Calculated properties

[r²SCAN] TiVO4 (0 1 0) surface (P21/m), 9.2 Å thick layer: electron affinity = 4.81 eV
[HSE03] ordered CdSe0.2Te0.8 (1 0 0) surface (I-4m2), 9.1 Å thick layer: calculated smallest direct gap = 1.906 eV [experiment: bulk CdSe0.2Te0.8 (alloy, F-43m): band gap 1.43 eV (photoluminescence)]
[PBEsol] MnFe2Co2Ni7 (P4/mmm), substitutional Pt on the Co site (Pt_{Co}), substituted fraction x = 1/8: density of states within about 0.4 eV of the Fermi level = 0.931 states/eV per atom, spin polarisation near the Fermi level = -20.44 %, net spin moment of the cell = 62.87 μB, largest spin moment on one atom = 3.130 μB
[MACE-MPA-0 (machine-learned potential)] BeHg2Te3 (P3m1), neutral missing Te atom (v_{Te}) (site 6 of 6), 36-atom cell, chemical potentials of the pure elements: formation energy = 0.59 eV
[HSE06] Zn6S3Se2Te (P3m1), substitutional In on the Zn site (In_{Zn}) (site 4 of 6), substituted fraction x = 1/18: calculated widest gap near the Fermi level = 0.686 eV, calculated gap between filled and empty levels = 0.000 eV
[r²SCAN] Ti2Pt3Zn (C2/m): volume = 14.9 Å³/atom
[PBEsol] Sr2Pd6Cu3Ag (P-6m2): density of states within about 0.4 eV of the Fermi level = 0.489 states/eV per atom, energy of mixing from SrPd3Cu2 and SrPd3Ag2 in the P6/mmm structure = 11.03 meV/atom
[r²SCAN] InAl7P8 (Cm): lattice constant a = 6.764 Å, lattice constant b = 3.905 Å, lattice constant c = 25.64 Å
[HSEsol] Hf5MnRh4 (1 1 0) surface (P4/mmm), 9.0 Å thick layer: spin polarisation near the Fermi level = -2.24 %, largest spin moment on one atom = 3.889 μB
[SOGGA] CoTi2Ge2 (1 0 0) surface (P4/mbm), 6.1 Å thick layer (remark: doubtful: it includes the strain energy of another functional's geometry): surface energy = 2.08 J/m2
[PBEsol] La9ScSn2 (P4/mmm), substitutional Al on the Sn site (Al_{Sn}), substituted fraction x = 1/4: substitution energy = 1.28 eV
[r²SCAN] Ba4SrAu (0 1 0) surface (P21/m), 4.2 Å thick layer: calculated band gap = 0.00 eV
[optPBE-vdW] Cs5HF4 (1 1 0) surface (I4/m), 20.1 Å thick layer: ionization potential = 3.23 eV
[rMS-RPBEl] ZrS (P4/nmm), Ir substituting for Zr, 1 in 16 (remark: doubtful: the cells may differ in a second way, such as a distortion that only some of them made, so their differences needn't come from the stated change): density of states within about 0.4 eV of the Fermi level = 0.498 states/eV per atom
[r²SCAN+SOC] Ba3Ca3As2P4 (P-62m): formation energy = -1.25 eV/atom
[HSE06] IrSbS (1 0 0) surface (Pca21), 6.0 Å thick layer: calculated smallest direct gap = 1.120 eV
[vdW-DF-cx] ordered Hf0.75Zr0.25O2 (I-42m), substitutional Sc on the Zr site (Sc_{Zr}), substituted fraction x = 1/5 (remark: doubtful: it includes the strain energy of another functional's geometry): substitution energy = 2.46 eV
[HSE06] SrHf3As4 (P63/mmc), neutral missing As atom (v_{As}) (next to 6 Hf), 48-atom supercell: density of states within about 0.4 eV of the Fermi level = 0.276 states/eV per atom
[PBEsol] alpha-Ti3C2Si, substitutional Pt on the Ti site (Pt_{Ti}) (3-fold site), substituted fraction x = 1/24: substitution energy = 2.93 eV
[LDA] Mo3VS4Te4 (Imm2), neutral missing S atom (Va_{S}) (next to 2 Mo and 1 V), 24-atom cell, chemical potentials of the pure elements (remark: doubtful: it includes the strain energy of another functional's geometry): formation energy = 3.03 eV
[PET-OMat-S (machine-learned potential)] Co2Cu5 (1 0 0) surface (Immm), 6.1 Å thick layer: surface energy = 1.87 J/m2
[HSEsol] Y5Ag (P4/mmm): volume = 29.6 Å³/atom
[PBEsol] sphalerite (ZnS), substitutional Co on the Zn site (Co_{Zn}), 25% Co substitution (remark: doubtful): calculated widest gap near the Fermi level = 0.556 eV [experiment: undoped ZnS (zincblende, F-43m): band gap 3.68 eV (300 K)]
[HSE06] Ca3PdGa3Ge2 (P-62m) (remark: doubtful: it includes the strain energy of another functional's geometry): formation energy = -0.67 eV/atom
[MGGAC] MnCoO4 (C2/m), isolated sheet, 3 ML: electron affinity = 8.03 eV
[PBEsol] Y2Sc2CSb2 (I4/mmm) (remark: without LO-TO splitting): highest zone-center phonon = 506 cm-1
[HISS] WPt9In2 (P4/mmm), neutral Pt-on-In antisite defect (Pt_{In}), 24-atom supercell: density of states within about 0.4 eV of the Fermi level = 0.410 states/eV per atom
[DD-PBE0] YCuF6 (R-3), neutral F vacancy, 32-atom cell: calculated gap between filled and empty levels = 4.109 eV, net spin moment of the cell = 7 μB, largest spin moment on one atom = 1.387 μB
[r²SCAN] tetrataenite (NiFe), substitutional vanadium on the Ni site, 25% V substitution (remark: doubtful): density of states within about 0.4 eV of the Fermi level = 0.720 states/eV per atom, spin polarisation near the Fermi level = -61.71 %, net spin moment of the cell = 10.26 μB, largest spin moment on one atom = 2.769 μB
[HSE06] HfPt7 (1 0 0) surface (I4/mmm), 5.9 Å thick layer: density of states within about 0.2 eV of the Fermi level = 0.651 states/eV per atom
[PBEsol] ordered In0.25Ga0.75P0.375As0.625 (P1), neutral In-on-Ga antisite defect (In_{Ga}) (site 3 of 6), 32-atom cell, chemical potentials of the pure elements: formation energy = 0.44 eV
[HSE06] hexagonal Ti3Sn (10-11) surface, 10.3 Å thick layer: density of states within about 0.2 eV of the Fermi level = 0.703 states/eV per atom